Simulation summary

Formula & Space group & experiment & Method & Result \\
\hline
K$_4$MnO$_4$I & P3m1, no. 156 & - & DFT (r2SCAN) & formation energy -1.79 eV per atom \\
Lu$_2$TlPb$_2$ & P4/mbm, no. 127 & - & DFT (r2SCAN) & density 11.53 g/cm³; energy above competing phases 168 meV/atom; cohesive energy 3.52 eV/atom; states at Fermi level 0.46 per eV per atom \\
NiAs-type PtSn & P63/mmc & formation enthalpy -117.2 kJ/mol (298 K, direct calorimetry) & DFT (PBE) & formation energy -0.57 eV per atom \\
LuNi$_4$B & P6/mmm, no. 191 & - & DFT (r2SCAN) & mean binding energy of H in the voids 0.20 eV per atom; swelling on filling with H 1.5 %; H atoms taken up per formula unit 0.5; energy above rivals once filled with H 7 meV per atom; mean binding energy of the H that fills it 0.20 eV \\